Simulation summary

orthorhombic NaCoPO4 (sodium cobalt phosphate) [Pnma]
functional: r2SCAN+U
calculated minimum direct energy gap: 3.69 eV

monoclinic Na3Tm5Ag2Te10 [C2/m]
functional: HSEsol
remark: 4f levels left out
calculated minimum direct energy gap: 1.82 eV

NiAs-type MnSe [P63/mmc]
functional: HSE06
calculated minimum direct energy gap: 2.65 eV
experiment: MnSe (F-43m): band gap 3.4 eV (film)

LiAgCrO4 [Imma]
functional: r2SCAN
calculated minimum direct energy gap: 1.20 eV